As measured, InN (P63mc) has a density of 6.88 g/cm³. InN (#194) was studied in DFT-PBE, where its density equals 7.955 g/cm³, its mean distance to the nearest neighbour equals 2.380 Å, its lattice constant a equals 3.299 Å, its lattice constant c equals 5.707 Å and its shortest distance from In to another atom equals 2.380 Å.
As measured, Sb (Pm-3m) has a = 3.16 Å (diffraction). As measured, Sb (R-3m) has a density of 6.69 g/cm³ (300 K). simple cubic Sb was studied in DFT-r2SCAN, where its density equals 6.827 g/cm³, its mean distance to the nearest neighbour equals 3.094 Å, its lattice constant a equals 3.094 Å and its mean distance from the Sb site to its 6 nearest neighbours equals 3.094 Å.
Ge₂Ga₂Te₅ (#164) was studied in rVV10, where its density equals 5.961 g/cm³, its mean distance to the nearest neighbour equals 2.884 Å, its lattice constant a equals 4.198 Å, its lattice constant c equals 16.84 Å and its mean distance from the Te site to its first shell of neighbours equals 2.985 Å.
Na3NbO8 (I-42m) was studied in DFT-PBE, where its density equals 3.075 g/cm³, its mean distance to the nearest neighbour equals 1.772 Å, its lattice constant a equals 6.229 Å, its lattice constant c equals 8.070 Å and its mean distance from the Na site to its first shell of neighbours equals 2.523 Å.
AlBN₂ (#8) (pressure: 12 GPa) was studied in rev-vdW-DF2, where its density equals 3.104 g/cm³, its mean distance to the nearest neighbour equals 1.577 Å, its shortest distance from B to its first shell of neighbours equals 1.428 Å, its longest distance from B to its first shell of neighbours equals 1.565 Å and its change in volume equals -13.23 %.
As measured, CuGaSe2 (chalcopyrite, I-42d) has a density of 5.56 g/cm³. Within DFT-PBEsol, CuGaSe₂ (#156) is found to have a density of 5.579 g/cm³, a mean distance to the nearest neighbour of 2.368 Å, a lattice constant a of 3.941 Å, a lattice constant c of 6.443 Å and a mean distance from the Se site to its 4 nearest neighbours of 2.423 Å.
LaLi (Pm-3m) was studied in DFT-PBEsol, where its density equals 4.377 g/cm³, its mean distance to the nearest neighbour equals 3.300 Å, its lattice constant a equals 3.811 Å and its mean distance from the Li site to its 8 nearest neighbours equals 3.300 Å.
Within DFT-PBEsol, InGaAs₂ (#156) is found to have a density of 5.451 g/cm³, a mean distance to the nearest neighbour of 2.517 Å, a lattice constant a of 4.143 Å, a lattice constant c of 13.71 Å and a mean distance from the As site to its 4 nearest neighbours of 2.550 Å.